MnAs2O6 (P-31m); DFT-PBE; largest on-site spin moment 4.519 Bohr magnetons
rhombohedral Cr3MgLi4O8 (R-3m); PBE+U; largest on-site spin moment 2.750 Bohr magnetons
hexagonal Mn3Ge (P63/mmc); DFT (LDA); largest on-site spin moment 1.367 Bohr magnetons; vs observed: ordered moment = 2.2 μB (hexagonal, breathing kagome, for Mn, 10 K, polarized neutron diffraction)
rhombohedral RuLaBa2O6 (R-3); DFT-PBE; largest on-site spin moment 1.908 Bohr magnetons; vs observed: RuLaBa2O6 (P-1): ordered moment = 1.96 μB (powder, for Ru, neutron diffraction)